Calculated properties

In experiments on undoped Ba3V2O8 (R-3m), the band gap is 3.8 eV (powder, diffuse reflectance).
Task: estimate the r2SCAN result for a Na-on-Ba substitution (6-fold site) in gurimite (Ba$_{3}$V$_{2}$O$_{8}$) (1-in-6 replacement).
Answer: computed largest energy gap near the Fermi level 3.971 eV and computed ε(lowest unoccupied) − ε(highest occupied) 0.000 eV

Task: estimate the r2SCAN result for P substituting for S in Cu2HgSnS2Se2 in C2 (1 in 8).
Answer: a-axis lattice constant 12.58 Å, lattice parameter b 5.703 Å, cell length c 5.712 Å, avg. dopant–NN distance (4 neighbors) 2.345 Å and ΔV$_{atom}$/V$_{atom}$ -0.133 %

Task: estimate the MS-B86bl result for a Sb-on-P substitution (next to 3 Mo and 3 W) in TaW$_{2}$MoP$_{4}$ in P3m1 (1-in-16 replacement) (remark: doubtful: it includes the strain energy of another functional's geometry).
Answer: substitutional energy 2.65 eV

Task: estimate the r2SCAN result for Gd3GaO in C222.
Answer: electronic DOS in a window of about ±0.4 eV centered on the Fermi energy 0.538 states/eV per atom and largest local magnetic moment (spin contribution) 7.091 Bohr magnetons

Q: What does r2SCAN+SOC give for the (110) surface of PbS2 in Pa-3 (9.7 Å film) (remark: doubtful: it includes the strain energy of another functional's geometry)?
A: The E$_{surf}$ is 0.25 J m-2.

Q: What does HSE06 give for a neutral Ge vacancy (site 3 of 6) in SnGe3 in R3m (32-atom cell)?
A: The electronic DOS in a window of about ±0.4 eV centered on the Fermi energy is 0.095 states/eV per atom.

Q: What does r2SCAN give for the neutral Cu interstitial in Cd$_{2}$ZnTe$_{3}$ in P1 (cell size N$_{atoms}$ = 36)?
A: The largest displacement magnitude among host-lattice atoms is 0.121 Å.

Q: What does BEEF-vdW give for the (101) surface of Zr5AlPb2 in I4/mcm (12.3 Å film)?
A: The vacuum work function is 3.79 eV.